FeSi-type MnSi (201) surface by r2SCAN → vacuum work function 4.42 eV
lanthanum cerium oxide (La4Ce7O20) (space group No. 2) by r2SCAN → ρ_calc 6.59 g/cc, formation energy ΔE_cp relative to the most competing phases -8 meV per atom, crystal binding energy relative to isolated atoms 6.95 eV per atom
Zr-In compound ZrIn3 (space group No. 139) by r2SCAN → ΔH_f -0.34 eV per atom
ZrCoSi (space group Pnma) by r2SCAN → median-to-maximum ratio of the plasma frequencies along the three principal axes 0.93, flat-surface solar absorptance 48 %, luminous transmittance in daylight (10 nm film) 22.7 %, localised surface plasmon Q factor (−ε_1/ε_2) for 555 nm light 0.00, optical reflectance for 555 nm light 50 %, difference in %R between polarizations (λ = 555 nm) 5 points
beryllium aluminum sulfide (BeAl2S4) (space group No. 82), (103)-oriented surface by r2SCAN → E_surf 0.76 J/m²
B1 BaO by PBEsol, harmonic → lowest Γ-point optical phonon frequency (PBEsol, negative if imaginary) 77 1/cm, PBEsol wavenumber of the highest mode at q = 0 with no LO-TO correction 77 1/cm, min ω_ph(q) over cell-doubling q (PBEsol, < 0 if imaginary) 59 1/cm, PBEsol minimum phonon frequency ω_min (negative if imaginary, otherwise set to 0) 0 1/cm, maximum phonon frequency (PBEsol) 394 1/cm, PBEsol mean phonon frequency ⟨ω⟩ 153 1/cm [expt.: highest zone-centre phonon 146 cm⁻¹ (infrared TO mode)]
Ta-W compound Ta5W11 (space group No. 6) by r2SCAN → median-to-maximum ratio of the plasma frequencies along the three principal axes 0.99, flat-surface solar absorptance 37 %, luminous transmittance in daylight (10 nm film) 20 %, localised surface plasmon Q factor (−ε_1/ε_2) for 633 nm light 0.11, optical reflectance for 633 nm light 59 %, difference in %R between polarizations (λ = 633 nm) 1 points
rock salt MgS (space group No. 225), temperature: 300, bands: hse06, carriers: holes, doping: 19 by perturbation theory (r2SCAN) → AMSET input high-frequency relative permittivity 4.9
Cu2MgSiTeS3 (space group No. 8) by HSE06 → calculated band gap 2.16 eV
Sr3Mg7Ga4 (space group Immm) by r2SCAN → volume 25.3 Å³/atom
Li3FeAl2O6 (space group C2/m) by HSE06 (remark: the magnetic order is undecided) → net spin moment 0.00 Bohr magnetons per atom
Sn7SiO16 (space group No. 71) by r2SCAN → lattice thermal conductivity along the most conductive direction at 300 K (BTE, r2SCAN) 17.97 W/mK